Crystal & Space group & System & observed & Theory & Remark & Result \\
\hline
Mo2As2O & R-3m, rhombohedral & +1.5% uniaxial deformation along [0001] & - & PET-MAD-S 1.6 (machine-learned potential) & - & energy difference ΔE with respect to the unstrained lattice 2.158 meV/atom; tension-positive uniaxial stress 2.234 GPa \\
VPt3Se8 & P-3m1 & +2% uniaxial strain along [1-100] & - & optB86b-vdW & - & theoretical band gap E_g 0.00 eV \\
GaBN2 & P3m1, trigonal & - & - & GLLB-SC & - & m_h* (harmonic average over directions) 0.697 m_e \\
tetragonal perovskite BaTiO3 & - & - & volume = 12.86 Å³/atom (diffraction) & DFT (PBE) & - & average volume per atom 13.4 Å³ per atom \\
TaSi3Ge4 & P-43m, cubic & - & - & SevenNet-0 (machine-learned potential) & - & average volume per atom 22.9 Å³ per atom \\
Ga3AlP3As & Cm, monoclinic & -1.5% equibiaxial strain in (001) & - & PBE+D3(BJ) & - & m_h* (harmonic average over directions) 0.217 m_e \\
Zr2NbSnTe8 & P2/m, monoclinic & - & - & DFT (r2SCAN) & doubtful: it includes the strain energy of another functional's geometry & formation energy per atom -0.66 eV/atom \\
Ge3SO6 & P2_1/m, monoclinic & - & - & mBJ & doubtful & m_h* (harmonic average over directions) 2.442 m_e \\